Simulation summary

CoCu in P3m1, +1.5% biaxial strain in the (0001) plane, other dimensions held by optB88-vdW -> density of states within about 0.2 eV of the Fermi level 0.746 states/eV per atom, spin polarisation near the Fermi level -54.90 %, largest spin moment on one atom 1.589 μB, energy relative to the unstrained cell 5.870 meV/atom, mean in-plane stress, positive in tension 5.796 GPa
ordered Zr0.25Ti0.75O2 in #3, at 5 GPa by PBEsol -> volume 10.4 Å³ per atom
MgPbSSe in #25 by TASK (remark: doubtful) -> hole mass (harmonic mean over directions) 0.660 m_e
Ge5C in P-62m, -1% biaxial strain in the (0001) plane by PBE -> lattice constant a 6.524 Å, lattice constant c 6.148 Å, density 5.497 g/cm³, mean distance to the nearest neighbour 2.109 Å, shortest distance from Ge to its first shell of neighbours 2.060 Å, longest distance from Ge to its first shell of neighbours 2.467 Å
ScYSi in #139 by r²SCAN -> energy of formation -0.75 eV per atom
Ti2AlC MAX phase in P63/mmc, at 3 GPa by PBEsol -> density of states within about 0.2 eV of the Fermi level 0.344 states/eV per atom
Y2InGaSe6 in P-6m2 by MACE-MPA-0+D3(BJ) (machine-learned potential) -> shear modulus (Hill average) 11.75 GPa, Young's modulus (Hill average) 33.11 GPa, elastic constant C11 74.14 GPa, elastic constant C12 64.97 GPa, elastic constant C13 47.83 GPa, elastic constant C33 78.56 GPa
ordered Cd0.5Zn0.5Te in #156 by vdW-DF-cx -> elastic constant C33 84.74 GPa, elastic constant C44 12.35 GPa
Fe2YSi2 in #139, +1% biaxial strain in the (001) plane by LDA -> density of states within about 0.2 eV of the Fermi level 0.860 states/eV per atom
CoFe3Te4 in #115, -1.5% biaxial strain in the (001) plane by rev-vdW-DF2 -> theoretical band gap 0.00 eV
Ta2YLuO8 in #5 by PBEsol -> elastic Debye temperature 432.9 K
NiO in Cmcm by rigid-ion Morse (force field) -> volume 9.2 Å³ per atom [measured: NiO (Fm-3m): volume 9.11 Å³/atom (diffraction)]